Calculated properties

formula & symmetry & system & expt. & functional & remark & result \\
\hline
Ca2AlBiO6 & P21/c & (010) surface, 5.6 Å film & - & HSE06 & - & mean NN distance 1.950 Å; distance between the top and bottom atomic planes of the slab 5.026 Å; minimum atomic pair distance r_min 1.743 Å \\
In6GaP5As2 & Cm & neutral As-on-P antisite (site 4 of 5), 42-atom cell, from the pure elements & - & PBEsol & - & formation enthalpy 0.11 eV \\
Zr2Hf5N2 & C2/m, No. 12 & O atom occupying a N lattice site (ON), 1 in 8 & - & PBEsol & - & average DOS within approximately ±0.4 eV of the Fermi level 0.843 states/eV per atom \\
Pt2CuZn & R-3m & (11-20) surface, 6.9 Å film & - & HSE06 & - & WF 4.62 eV \\
BiRhS2 & R-3m, No. 166 & - & - & PBEsol+DMFT & - & largest persistent d-electron local moment in the paramagnet 0.000 μB; largest equal-time local magnetic moment of any d shell 1.169 μB \\
Ni12VSb3 & P4/mmm, No. 123 & Al atom occupying a Ni lattice site (Al_{Ni}) (site 5 of 5), 4.17% Al & - & LDA & - & average DOS within approximately ±0.4 eV of the Fermi level 0.861 states/eV per atom \\
Sb4S3Te3 & P2/m & sheet, 3 layers & - & TPSS & - & ionisation energy 4.87 eV \\
SnCuScS3 & Cmc21, No. 36 & (110) face, 7.2 Å film & - & HSE06 & - & mean NN distance 2.360 Å; distance between the top and bottom atomic planes of the slab 7.257 Å; minimum atomic pair distance r_min 2.204 Å \\
Zn3Ni4Ge & Fmmm, No. 69 & - & - & HSE06 & - & average DOS within approximately ±0.4 eV of the Fermi level 0.299 states/eV per atom \\
YZnGa5 & P4/mmm & Sn substituting for Ga (11-fold site), 1 in 20 & - & optPBE-vdW & - & average DOS within approximately ±0.4 eV of the Fermi level 0.371 states/eV per atom \\
BiCaO3 & R3, No. 146 & Na atom occupying a Ca lattice site (NaCa) (site 2 of 2), 12.5% Na & - & SCAN+rVV10 & - & total spin moment ms of the cell 0.999 μB; maximum site-projected spin moment 0.061 μB \\
TiSnPtS6 & Cm & sheet, 2 layers & - & HSEsol & doubtful & electron affinity (EA) 5.03 eV \\
AlAuAg7GeSb & Cm, No. 8 & - & - & HSE12s & - & cell volume per atom 18.2 Å³ per atom \\
Sn3Pd4LaBa2 & P-4m2, No. 115 & neutral Pd monovacancy (VPd) (site 3 of 3), 30-atom cell & - & HSE03 & - & average DOS within approximately ±0.4 eV of the Fermi level 0.546 states/eV per atom \\
Sc2Se3 & - & Pb atom occupying a Sc lattice site (PbSc) in a sheet, 1 in 14 & - & HISS & doubtful & electron affinity (EA) 6.09 eV \\
RhV7 & I4/mmm, No. 139 & (100) face, 6.3 Å film & - & PBEsol+DMFT & - & largest persistent d-electron local moment in the paramagnet 0.558 μB; largest equal-time local magnetic moment of any d shell 2.085 μB; quasiparticle mass enhancement factor m*/mb 1.450 \\
Zr2Hf2CN & Cmmm, No. 65 & - & - & HISS & - & average DOS within approximately ±0.4 eV of the Fermi level 0.353 states/eV per atom \\
Y2Pt5Cu5 & Pmmm & neutral Cu-on-Y antisite (18-fold site), 24-atom cell, from the pure elements & - & HSE06 & doubtful: it includes the strain energy of another functional's geometry & formation enthalpy 4.46 eV \\
AuCoS2 & P63/mmc & - & - & SevenNet-l3i5 (machine-learned potential) & - & lowest optical phonon frequency at Γ (imaginary shown as negative) 43.44 1/cm \\
ZnBeSi2P4 & I-4, No. 82 & Cu atom occupying a Zn lattice site (CuZn), 1 in 4 & - & PBEsol & - & calculated widest band gap in the vicinity of the Fermi level 0.949 eV; calculated energy gap between occupied and unoccupied states 0.000 eV \\
HgAg2GeSeTe3 & Cm, No. 8 & - & - & r²SCAN & - & minimum atomic pair distance r_min 2.378 Å \\
Cu2Co & I4/mmm, No. 139 & (001) face, 22.0 Å film & - & MEAM (force field) & - & surface energy γ 1.39 J/m2 \\
CdGeP2 chalcopyrite & - & - & band gap 1.8 eV & PBEsol+U & - & calculated widest band gap in the vicinity of the Fermi level 0.770 eV; calculated energy gap between occupied and unoccupied states 0.770 eV \\
IrPTe & P213, No. 198 & (001) face, 15.1 Å film & - & SG4 & - & ionisation energy 4.84 eV \\
delafossite PdCoO2 & R-3m & Ca substituting for Pd, 1 in 7 & - & LDA & - & average DOS within approximately ±0.4 eV of the Fermi level 0.422 states/eV per atom \\
TiScLa2O6 & P21/c, No. 14 & (010) face, 8.5 Å film & - & PBEsol & - & surface energy γ 1.14 J/m2 \\
BiZr6Sb2O6 & Fmmm, No. 69 & - & - & r²SCAN & - & theoretical density 7.595 g/cm³; mean NN distance 2.375 Å; a-axis length 5.283 Å; lattice constant b 11.45 Å; c 15.85 Å; mean separation ⟨d⟩ between bismuth and its 22 closest neighbors 3.435 Å \\
Al5Cu2Ni2Co & P4mm, No. 99 & Zn atom occupying a Cu lattice site (ZnCu) (next to 8 Al, 5 Cu and 1 Ni), 1 in 8 & - & PBEsol & doubtful & total spin moment ms of the cell 1.691 μB \\
MoSSe & Pmmn, No. 59 & freestanding sheet, 1 layer & - & r2SCAN+D3(BJ)-ATM & - & cleavage energy 0.31 J/m2 \\
TaLaN2O & Pbcm, No. 57 & (010) face, 8.4 Å film & - & PBEsol & - & electron affinity (EA) 3.43 eV \\
Ga4Ti2La & I4/mmm, No. 139 & (100) face, 3.4 Å film & - & r²SCAN & - & mean NN distance 2.620 Å; distance between the top and bottom atomic planes of the slab 2.601 Å; minimum atomic pair distance r_min 2.321 Å \\
Y4IrAg3 & P4/mmm & (110) surface, 9.9 Å film & - & PBEsol & - & average DOS within approximately ±0.2 eV of the Fermi level 0.770 states/eV per atom \\